First-principles data

CaB2PtO6 (R-3), +0.5% biaxial strain in the (10-10) plane / DFT (PBE) / volume 11.0 Å³/atom
tetragonal RuCuAl2 (P4/mmm), -3% biaxial strain in the (100) plane / DFT (r2SCAN) / volume 12.7 Å³/atom
tetragonal Pb2FeTaO6 (P4/mmm) / SevenNet-0 (machine-learned potential) (remark: not the ground state) / volume 13.2 Å³/atom
hexagonal BaPtCd (P-6m2) / DFT (PBEsol) / volume 27.8 Å³/atom
tetragonal Mg2CdZnSe4 (P4/mmm) / DFT (r2SCAN) / volume 20.9 Å³/atom
LiRh2As (Fm-3m), at 3 GPa / DFT (r2SCAN) / volume 12.7 Å³/atom
D019 Ti3Ga / PET-MAD-S 1.6+D3(BJ) (machine-learned potential) / volume 15.9 Å³/atom; vs expt.: volume = 16.54 Å³/atom (diffraction)
monoclinic Ga4PAsSb2 (Cm), +1.6% biaxial strain in the (001) plane / optB88-vdW / volume 26.9 Å³/atom
tetragonal HfTi3O8 (P-4m2) / GFN1-xTB (tight binding) / volume 10.8 Å³/atom
tetragonal MoAg (P4/mmm), +2.4% biaxial strain in the (001) plane / PET-OMat-S (machine-learned potential) / volume 16.7 Å³/atom
tetragonal CsInCl4 (P4_2/nmc) / PET-OMat-S (machine-learned potential) / volume 41.5 Å³/atom
hcp Li (P63/mmc) / DFT (PBE) / volume 20.1 Å³/atom; vs expt.: volume = 21.34 Å³/atom (78 K, diffraction)
rhombohedral Pb4S3Te (R-3m) / PET-OMAD-S (machine-learned potential) / volume 27.5 Å³/atom
B4 ZnO / DFT (PBE) / volume 12.4 Å³/atom; vs expt.: volume = 11.90 Å³/atom (298 K, diffraction)
hexagonal In2GaAlSe6 (P-6m2) / DFT (PBEsol) / volume 24.3 Å³/atom
orthorhombic Ge2ZrSiO6 (Pmm2) / DFT (r2SCAN) / volume 12.4 Å³/atom